Calculated properties

SOGGA run on Ba5Mg (space group C2/m, No. 12) finished: formation energy per atom = 0.0 eV per atom
GGA-PBEsol run on BaSrNi2Rh4In8 (space group P2/m, No. 10), lattice parameters set to BaSrIr2Rh4In8 values finished: density of states within about 0.4 eV of the Fermi energy = 0.561 states/eV per atom
r²SCAN run on MnFe11Ir4 (space group Pm-3m), +0.8% biaxial strain in the (001) plane finished: density of states within about 0.4 eV of the Fermi energy = 0.573 states/eV per atom, spin polarisation near the Fermi level = -38.69 %, highest spin magnetic moment among all atomic sites = 3.559 Bohr magnetons, E(ε) − E(0) = 1.284 meV/atom, mean in-plane normal stress in the tension-positive convention = 1.950 GPa
PBEsol+DMFT run on Ir3Pd (space group Pmmn) finished: largest long-lived d-shell local moment in the paramagnetic state = 0.064 Bohr magnetons, maximum short-time (τ = 0) d-shell moment = 0.849 Bohr magnetons, quasiparticle mass enhancement factor m*/m_b = 1.022
LDA (VWN) run on TiCo (space group Pm-3m, No. 221), +1% (110) biaxial strain finished: net magnetization = 0.0 Bohr magnetons per atom
GGA-PBEsol run on SrCu3InO4 (space group Ama2, No. 40) finished: cell volume per atom = 13 Å³/atom
SevenNet-l3i5 (machine-learned potential) run on BaPt2Ge (space group P63/mmc) finished: lowest zone-center optical phonon frequency (negative if imaginary) = 23.60 cm⁻¹
r²SCAN run on LaFeO3 (space group Imma), -1.6% biaxial strain in the (001) plane finished: length of lattice vector a = 5.449 Å, lattice constant b = 7.746 Å, c-axis length = 5.663 Å, crystallographic density D_x = 6.745 g/cm³, mean nearest-neighbour distance = 2.074 Å, distance from lanthanum to the closest atom in its first coordination shell = 2.385 Å; vs expt.: unstrained LaFeO3 (orthorhombic, Pnma): density 6.63 g/cm³
MACE-MPA-0 (machine-learned potential) run on YLu2TaO7 (space group Cmcm, No. 63) finished: bulk modulus B = 172 GPa
HSE run on Fe5CoPd3Pt (space group Pmm2, No. 25) finished: calculated band gap = 0.0 eV
r²SCAN run on Zr4TaN4 (space group I4/m, No. 87), (001) biaxial strain, ε_∥ = +3%, ε_⊥ = 0 finished: mean nearest-neighbour distance = 2.272 Å, distance from tantalum to the closest atom in its first coordination shell = 2.268 Å, longest Ta bond length in the first coordination shell = 2.268 Å
r²SCAN run on Zn3Hg3Se5Te (space group C2/m, No. 12) finished: density of states within about 0.4 eV of the Fermi energy = 0.250 states/eV per atom
PET-OMAD-S (machine-learned potential) run on CdSn3S4 (space group R-3m, No. 166) finished: bulk modulus B = 63 GPa
WC run on LuTaSe4 (space group P2/c, No. 13), +5.4% shear, axes [001] and [010] finished: calculated lowest direct band-gap energy E_dir = 0.638 eV
r²SCAN run on MoPt3Cu2 (space group P4/mmm, No. 123), -0.5% (001) biaxial strain finished: density of states within about 0.2 eV of the Fermi energy = 0.550 states/eV per atom, E(ε) − E(0) = 0.570 meV/atom, mean in-plane normal stress in the tension-positive convention = -1.426 GPa
r²SCAN+D3(BJ) run on gray As (space group R-3m), at 1 GPa finished: cell volume per atom = 21 Å³/atom; vs expt.: As (R-3m) at ambient pressure: volume 21.33 Å³/atom (78 K, diffraction)
PET-OMat-S (machine-learned potential) run on Sn3Si3N8 (space group Pm, No. 6) finished: cell volume per atom = 14 Å³/atom
AK13 run on alpha-cristobalite GeO2 (space group P41212), +2.4% biaxial strain in the (100) plane finished: reciprocal of the direction-averaged inverse hole effective mass = 3.612 m_0
PBEsol+DMFT run on Mn4AgAl5 (space group P4/mmm, No. 123) finished: calculated band gap = 0.0 eV
SCAN run on B2 PdCu (space group Pm-3m, No. 221) finished: cell volume per atom = 13 Å³/atom; vs expt.: volume 13.34 Å³/atom (diffraction)
r²SCAN-L run on Fe4PdPtB4 (space group P4/m, No. 83), NSP calculation finished: density of states within about 0.4 eV of the Fermi energy = 1.200 states/eV per atom
PBEsol+DMFT run on TaMo2WTe8 (space group Imm2, No. 44) finished: largest long-lived d-shell local moment in the paramagnetic state = 0.000 Bohr magnetons, maximum short-time (τ = 0) d-shell moment = 1.816 Bohr magnetons, quasiparticle mass enhancement factor m*/m_b = 1.006
BLYP run on Sc4CSeS2 (space group Imma, No. 74), Imma atomic arrangement with 46% mixed pairs (remark: doubtful: it includes the strain energy of another functional's geometry) finished: E − E(Cmmm ordering) = 60.14 meV/atom
LDA run on tetragonal cesium lead bromide, -1% strain applied along the [001] axis finished: electron effective mass = 0.22 m_0
GGA-PBEsol run on LaGa2 (space group P6/mmm), -1% uniaxial strain along [1-100] finished: lowest zone-center optical phonon frequency (negative if imaginary) = 56.35 cm⁻¹
PET-OMat-S (machine-learned potential) run on Au2SnBi (space group P-6m2, No. 187) finished: Hill shear modulus = 10.65 GPa, Hill-averaged Young's modulus = 30.31 GPa, energy relative to the Cm phase = 11.52 meV/atom, Voigt-Reuss-Hill Poisson ratio ν_VRH = 0.422, polycrystalline longitudinal sound velocity = 2.586 km/s, v_t (polycrystal) = 0.948 km/s
PET-OMAD-S (machine-learned potential) run on ScHfAl4 (space group F-43m, No. 216) finished: bulk modulus B = 98 GPa
r²SCAN run on InAl5PSb5 (space group P3m1, No. 156), lattice parameters set to InGa5PSb5 values finished: bulk modulus B = 60 GPa
WC run on Hf3Pt2NiSi3 (space group P3m1, No. 156) finished: calculated lowest direct band-gap energy E_dir = 1.331 eV
r²SCAN run on PtAsS (space group P213, No. 198) finished: crystallographic density D_x = 9.342 g/cm³, mean nearest-neighbour distance = 2.372 Å, length of lattice vector a = 5.989 Å, average nearest-neighbor distance at the 4-coordinate As site = 2.448 Å; vs expt.: a = 5.929 Å
LAK run on Sn3Si4Ge7 (space group R3m), R3m order with 14% unlike pairs finished: total energy with respect to the R3m configuration with 29% unlike-atom pairs = -1.204 meV/atom
vdW-DF2 run on Hg2Pb3S3Se2 (space group Imm2, No. 44) finished: density of states within about 0.2 eV of the Fermi energy = 0.103 states/eV per atom